First-principles data

DFT-r2SCAN predicts that Sn$_{3}$GeO$_{8}$ (space group R-3, no. 148) (remark: without LO-TO splitting) has an ω$_{max}$(Γ) of 691 cm-1.
SG4 gives MoW$_{2}$Nb$_{2}$Ta (space group Cmmm, no. 65) a density of states N(E) averaged over approximately E$_{F}$ ± 0.2 eV of 0.677 states/eV per atom, a modulus of rigidity (Hill average) of 90.02 GPa, an aggregate Young's modulus Y (VRH) of 241.1 GPa, a Poisson's ratio (Voigt–Reuss–Hill average) of 0.339, a polycrystalline P-wave velocity of 5.145 km/s and a polycrystalline transverse sound velocity of 2.537 km/s.
DFT-PBEsol predicts that MgLaPt2P2 (space group P-3m1) has an atomic volume of 18.4 Å³/atom.
HSE06+D3(BJ) gives 1T-TaS$_{2}$ an atomic volume of 18.0 Å³/atom. When TaS2 (Fmm2) is measured, the volume is 35.06 Å³/atom (diffraction).
DFT-HSE06 gives Au$_{2}$IrIn$_{3}$ (space group P4/mmm, no. 123) a lowest zone-center optical phonon frequency (negative if imaginary) of 17.73 cm-1.
r2SCANh gives Bi$_{2}$InTlS$_{4}$ (space group R-3m, no. 166) ((2+2) SL) an atomic volume of 26.8 Å³/atom.
MACE-MPA-0 (machine-learned potential) gives TaNbAsP3 (space group Cm) an incompressibility of 161 GPa.
B1WC gives AlGaN$_{2}$ (space group R-3m, no. 166) (+2.25% uniaxial deformation along [0001]) a calculated energy gap of 3.03 eV.
DFT (LDA) gives Mo$_{2}$CaO$_{5}$ (space group P2$_{1}$/m, no. 11) a density of states N(E) averaged over approximately E$_{F}$ ± 0.4 eV of 0.437 states/eV per atom.
DFT-PBEsol gives Cu$_{4}$PtTa (space group F-43m, no. 216) an E$_{f}$ of -0.19 eV/atom.
DFT-r2SCAN predicts that Ni2Bi (space group Fd-3m) has a density of states N(E) averaged over approximately E$_{F}$ ± 0.2 eV of 0.541 states/eV per atom, a degree of spin polarisation around E$_{F}$ of -24.78 % and a largest single-site spin moment (m$_{max}$) of 0.447 μ_B.
MS2 predicts that AgCuBa$_{2}$Ge$_{6}$ (space group Amm2, no. 38) (remark: doubtful: it includes the strain energy of another functional's geometry) has an E$_{f}$ of -0.39 eV/atom.
DFT-r2SCAN predicts that Cu2In (space group Cmcm) has an atomic volume of 15.0 Å³/atom.
DFT (LDA) gives BaSe (space group Fm-3m, no. 225) (with the lattice vectors of PbSe) a calculated energy gap of 1.30 eV. When unstrained BaSe (NaCl type, Fm-3m) is measured, the band gap is 3.42 eV (single crystal, 2 K, indirect, X conduction band to Gamma valence band).
r2SCAN+rVV10 predicts that 1T-MnSe$_{2}$ ((0001) in-plane biaxial strain of +1.5%) (remark: without LO-TO splitting) has an ω$_{max}$(Γ) of 285 cm-1.
DFT-HSE06 predicts that RuW$_{3}$NbC$_{5}$ (space group P3m1, no. 156) has a density of states N(E) averaged over approximately E$_{F}$ ± 0.2 eV of 0.177 states/eV per atom.